{"compound": "face-centered cubic Sr", "method": "DFT (PBE)", "isotropic shear modulus [GPa]": 6.46, "isotropic Young's modulus [GPa]": 16.3, "polycrystalline Poisson's ratio ν": 0.257, "elastic stiffness coefficient c11 [GPa]": 14.2, "elastic stiffness coefficient c12 [GPa]": 9.6, "elastic stiffness coefficient c13 [GPa]": 9.6, "measured": "shear modulus 6.03 GPa, Young's modulus 15.6 GPa, Poisson's ratio 0.28 (α (A1), 298 K), C11 14.7 GPa (single crystal, 298 K), C12 12.04 GPa (from measured phonon spectra)"}